Computed values

## Ag3Sn [P-6m2], at 10 GPa
WC results
cell volume per atom: 17.2 A^3/atom
measured: Ag3Sn (Pmmn) at ambient pressure: volume = 18.49 Å³/atom (diffraction)

## trigonal SSe5Sn3 [P3m1]
PBE results
conduction-band effective mass: 0.30 mₑ

## trigonal Fe-Ni compound FeNi5 [P-3m1], under 2 GPa
PBE results
electronic DOS in a window of about ±0.2 eV centered on the Fermi energy: 1.364 states/eV per atom
spin polarization P close to the Fermi level: -74.13 %
maximum local spin moment: 2.531 μB

## tetragonal C5Si4Sn [I-4m2]
PBE results
cell volume per atom: 11.5 A^3/atom

## cubic calcium strontium titanium oxide CaSrTi2O6 [Fm-3m]
LDA results
G_Hill: 121.5 GPa
VRH Young's modulus: 303.7 GPa
stiffness matrix element C11: 390.8 GPa
stiffness matrix element C12: 108.5 GPa
stiffness matrix element C44: 109.8 GPa

## trigonal magnesium zinc oxide MgZnO2 [P3m1], under 5 GPa
PBEsol results
unit cell dimension a: 3.237 Å
c-axis lattice parameter: 5.046 Å
density: 4.413 g/cm³
mean nearest-neighbour distance: 1.951 Å
min. Zn–1NN distance: 1.960 Å
distance from zinc to the furthest atom in its first coordination sphere: 1.963 Å

## CrSBr [Pmmn], spins ferromagnetic
LDA+U results
magnetic moment: 1.00 μ_B/atom
measured: CrSBr (orthorhombic layered van der Waals, Pmmn): saturation moment per atom = 0.9167 μB (single crystal, in a saturating field, magnetization)

## In2AsN [P-4m2], -2% biaxial strain in the (001) plane
PBEsol results
cell volume per atom: 20.9 A^3/atom

## O1-NiO2, biaxial ε_∥ = -1.5%, (0001) plane
PET-OMAD-S+D3(BJ) (machine-learned potential) results
lowest zone-centre optic mode frequency (negative when imaginary): 498.7 cm^-1

## tetragonal hafnium zirconium oxide HfZrO4 [P-421m]
PBE results
density: 7.167 g/cm³
mean nearest-neighbour distance: 2.098 Å
unit cell dimension a: 4.880 Å
c-axis lattice parameter: 6.492 Å
⟨d_NN⟩ (Zr site, 6-fold coordination): 2.117 Å

## rhombohedral tin zirconium titanium oxide Sn2ZrTiO6 [R3m]
SevenNet-l3i5 (machine-learned potential) results
remark: without LO-TO splitting
highest optical phonon frequency at Γ: 745 cm^-1

## monoclinic yttrium scandium aluminum oxide YScAl2O6 [P21/c], under 5 GPa
PBEsol results
conduction-band effective mass: 0.47 mₑ

## trigonal gallium aluminum nitride GaAlN2 [P3m1]
r2SCAN results
remark: without LO-TO splitting
highest optical phonon frequency at Γ: 723 cm^-1

## monoclinic Al2As3Ga2Sb [Cm]
HSE06@PBE results
calculated band gap E_g: 1.20 eV

## hexagonal zirconium chromium nitride ZrCrN2 [P-6m2]
revPBE results
remark: not the ground state
calculated band gap E_g: 0.00 eV

## MoSi2-type CuHf2 [I4/mmm], uniaxial [001] strain of -1.2%
PBEsol results
electronic DOS in a window of about ±0.2 eV centered on the Fermi energy: 0.505 states/eV per atom
Fermi velocity averaged over the Fermi surface: 4.074 10⁵ m/s
total energy per atom referenced to zero strain: 0.963 meV per atom
stress along the uniaxial loading direction (positive for tension): -1.230 GPa